Computed values

Q: What does LDA give for Pr3CuSi2 [Pnma] (compare: elements) (remark: 4f levels left out)?
A: The DFT-LDA atomic volume is 23.15 Å³ per atom and the LDA-calculated formation enthalpy ΔH_f at 0 K is -0.560 eV per atom.

Q: What does LDA give for CaPd₂As₂ [I4/mmm] (compare: mixture)?
A: The DFT-LDA atomic volume is 18.01 Å³ per atom and the LDA-calculated formation enthalpy ΔH_f at 0 K is -0.788 eV per atom.

Q: What does LDA give for Sr2Ni5Zn12 [R-3m] (compare: elements)?
A: The DFT-LDA atomic volume is 14.34 Å³ per atom and the LDA-calculated formation enthalpy ΔH_f at 0 K is -0.241 eV per atom.

Task: estimate the LDA result for Ti₅MoN₆ [C2/m] (compare: mixture).
Answer: DFT-LDA atomic volume 9.16 Å³ per atom and LDA-calculated formation enthalpy ΔH_f at 0 K -1.896 eV per atom

Task: estimate the LDA result for Pd3Pb [Pm-3m] (compare: elements).
Answer: DFT-LDA atomic volume 15.98 Å³ per atom and LDA-calculated formation enthalpy ΔH_f at 0 K -0.307 eV per atom
As measured, it has a volume of 16.16 Å³/atom (diffraction) and a formation enthalpy of -118 kJ/mol (give or take 0.032, by direct synthesis calorimetry).

Q: What does LDA give for La5Sb3 [P63/mcm] (compare: mixture)?
A: The DFT-LDA atomic volume is 30.78 Å³ per atom, the LDA-calculated formation enthalpy ΔH_f at 0 K is -1.019 eV per atom and the largest atomic magnetic moment in the local density approximation is 0.00 Bohr magnetons.
In the lab, it shows a formation enthalpy of -853.7 kJ/mol (300 K, direct-reaction isoperibol calorimetry).

Task: estimate the LDA result for Mn₃CoSi₄ [R3] (compare: elements).
Answer: DFT-LDA atomic volume 10.69 Å³ per atom, LDA-calculated formation enthalpy ΔH_f at 0 K -0.567 eV per atom and largest atomic magnetic moment in the local density approximation 0.17 Bohr magnetons

Task: estimate the LDA result for Ni₃Si₂ [Cmcm] (compare: mixture).
Answer: DFT-LDA atomic volume 10.79 Å³ per atom and LDA-calculated formation enthalpy ΔH_f at 0 K -0.627 eV per atom
Experimentally, Ni3Si2 (orthorhombic, Cmc21) has a formation enthalpy of -224 kJ/mol, or -0.464 eV/atom (298 K).

Task: estimate the LDA result for NbNi₆Te₂ [I4mm] (compare: mixture).
Answer: DFT-LDA atomic volume 14.09 Å³ per atom and LDA-calculated formation enthalpy ΔH_f at 0 K -0.245 eV per atom

Q: What does LDA give for Zr₆Si₂O₁₅ [Cm] (compare: elements)?
A: The DFT-LDA atomic volume is 10.76 Å³ per atom and the LDA-calculated formation enthalpy ΔH_f at 0 K is -3.524 eV per atom.

Task: estimate the LDA result for ordered TiGe₁.₅Si₀.₅ [C222₁] (compare: mixture).
Answer: DFT-LDA atomic volume 14.68 Å³ per atom and LDA-calculated formation enthalpy ΔH_f at 0 K -0.544 eV per atom

Task: estimate the LDA result for Pd₇InSi₂ [I4/mmm] (compare: mixture).
Answer: DFT-LDA atomic volume 14.87 Å³ per atom and LDA-calculated formation enthalpy ΔH_f at 0 K -0.659 eV per atom

Q: What does LDA give for Fe₅Co₄ [I4/mmm] (compare: elements)?
A: The DFT-LDA atomic volume is 10.56 Å³ per atom, the LDA-calculated formation enthalpy ΔH_f at 0 K is 0.127 eV per atom and the largest atomic magnetic moment in the local density approximation is 2.58 Bohr magnetons.

Task: estimate the LDA result for gamma-Li₈Ag₅ (compare: mixture).
Answer: DFT-LDA atomic volume 15.21 Å³ per atom and LDA-calculated formation enthalpy ΔH_f at 0 K -0.206 eV per atom